Simulation summary

MS2 predicts that Al5Ga (Cmmm) has a theoretical band gap Eg of 0.00 eV.
DFT-r2SCAN predicts that Cu2 In1 Mg3 (P4/mmm, No. 123) (+1.5% biaxial strain in the (001) plane, other dimensions held) (remark: doubtful: the k-mesh, or the interpolation on it, may be too coarse) has a longest In–X distance (X = first-shell neighbor) of 3.256 Å.
DFT-r2SCAN gives CdIn2SnO6 (R3) (+1.5% uniaxial strain along [1-100]) a mean lateral strain ε_lat of -0.537 %.
WC+SOC gives Mg1 Pd1 Zn2 (I4/mmm, No. 139) a DOS near EF (about ±0.2 eV) of 0.221 states/eV per atom and a mean Fermi speed of 10.04 10⁵ m/s.
PBEsol+DMFT predicts that P1 Pd1 Sc1 (P-62m, No. 189) has a theoretical band gap Eg of 0.00 eV.
PET-OMAD-S (machine-learned potential) gives thallium indium disulfide (R3m, No. 160) a formation energy of -0.54 eV per atom.
HSE06+BSE predicts that Au1 Cl3 Cs1 K3 (Pm-3m, No. 221) has a binding energy Eb of the lowest-energy direct exciton of 1.979 eV and a refractive index n at 589 nm with electron-hole interaction of 1.971.
DFT-HSE06 gives Mg3Y6Cu2Ni (Cmmm) (+0.5% biaxial strain in the (010) plane) a theoretical band gap Eg of 0.00 eV.
DFT-r2SCAN gives Ga2 La1 Mn2 (I4/mmm, No. 139) (remark: not the ground state) a cell volume per atom of 20.6 Å3/atom.
DFT-HSE06 predicts that Ba1 Ca2 O6 Se1 (R-3, No. 148) (+2% biaxial strain in the (0001) plane, other dimensions held) has a theoretical minimum direct energy gap of 4.666 eV, a strain energy of 8.946 meV per atom and a mean in-plane stress σ∥ (positive = tensile) of 4.782 GPa.
PET-OMAD-S (machine-learned potential) gives diyttrium carbide electride (+1.6% biaxial strain in the (0001) plane, other dimensions held) a strain energy of 5.738 meV per atom and a mean in-plane stress σ∥ (positive = tensile) of 2.516 GPa.
DFT-PBEsol predicts that Be1 N2 Sr2 (I4/mmm, No. 139) (remark: doubtful) has an average ε∞ of 5.702 and a directionally averaged long-wavelength refractive index of 2.388.
LAK gives Ag1 H6 Rh1 Tl2 (P-3m1, No. 164) an electron band mass of 0.50 m0.
DFT-r2SCAN predicts that ordered NaAlSe0.5S1.5 (P1, No. 1) has a maximum zone-centre vibrational frequency of the computational cell of 498.6 cm⁻¹ and a ΔE_mix vs. C2/c NaAlSe2 and C2/c NaAlS2 of 3.302 meV per atom.
MS2 gives Ge1 Nb1 Pd1 (P63mc, No. 186) a formation energy of -0.47 eV per atom.
DFT-r2SCAN gives Hg1 Pb4 S5 (R-3m, No. 166) a theoretical minimum direct energy gap of 0.830 eV.
DFT-PBEsol gives Cu1 Zn6 (Fm-3m, No. 225) a lowest optical phonon frequency at Γ (imaginary shown as negative) of 50.64 cm⁻¹.
DFT-HSE06 predicts that Ga4AlBN6 (R3) (at 8 GPa) has a cell volume per atom of 9.8 Å3/atom.
DFT-r2SCAN predicts that Ta2 Ti3 W1 (Amm2, No. 38) has an EPC constant λ of 0.992 and an electron MFP at room temperature of 1.830 nm.
DFT-PBEsol predicts that Au1 Pt1 Rh1 Ti1 (Pmmm, No. 47) (on the lattice of ZrRhPtAu) has a mean Fermi speed of 2.359 10⁵ m/s.
LC-ωPBE+SOC gives ordered CuIn0.5Al0.5O2 (C2/m, No. 12) a theoretical minimum direct energy gap of 8.220 eV.
AM05 predicts that Co1 In5 Y1 (P4/mmm, No. 123) has a formation energy of -0.31 eV per atom.
DFT-PBEsol gives Ba4 H1 I1 N2 (R-3m, No. 166) (+2.25% uniaxial strain along [0001]) (remark: without LO-TO splitting) an ω_max(Γ) of 680 cm⁻¹.
DFT-PBEsol predicts that O6 Sn1 Ti1 Zn2 (R3, No. 146) has a lowest optical phonon frequency at Γ (imaginary shown as negative) of 117.1 cm⁻¹.
DFT-r2SCAN gives Mn1 S4 Sn1 (P2/m, No. 10) (+4.5% shear strain between [010] and [001]) a DOS near EF (about ±0.2 eV) of 0.044 states/eV per atom, a spin polarisation near the Fermi level of 35.68 % and a highest spin moment of any atom of 3.203 μ_B.
OFR2 gives manganese diboride (P63/mmc, No. 194) (remark: doubtful) a cell volume per atom of 7.6 Å3/atom. When MnB2 (P6/mmm) is measured, the volume is 7.92 Å³/atom (diffraction).
DFT-PBEsol gives GaAl3PAs3 (Pm) a formation energy of -0.43 eV per atom.
DFT-r2SCAN predicts that ordered Ba0.25Sr0.75HP (Imm2, No. 44) has an electron band mass of 0.56 m0.
GW (G₀W₀@r2SCAN) predicts that zirconium disulfide (R-3m, No. 166) (+3% biaxial strain in the (0001) plane) has a theoretical band gap Eg of 1.85 eV. As measured, unstrained ZrS2 (phase not stated) has a band gap of 1.7 eV (bulk).
MACE-MPA-0+D3(BJ) (machine-learned potential) predicts that Ga3 N1 P2 (Imm2, No. 44) (+1.6% biaxial strain in the (001) plane, other dimensions held) has a strain energy of 4.687 meV per atom and a mean in-plane stress σ∥ (positive = tensile) of 2.707 GPa.
DD-PBE0 gives Br2 Cl1 I1 (C2/m, No. 12) a theoretical band gap Eg of 1.78 eV.
DFT-r2SCAN predicts that Li1 Na1 O4 S1 (I-4, No. 82) has an electron band mass of 0.60 m0.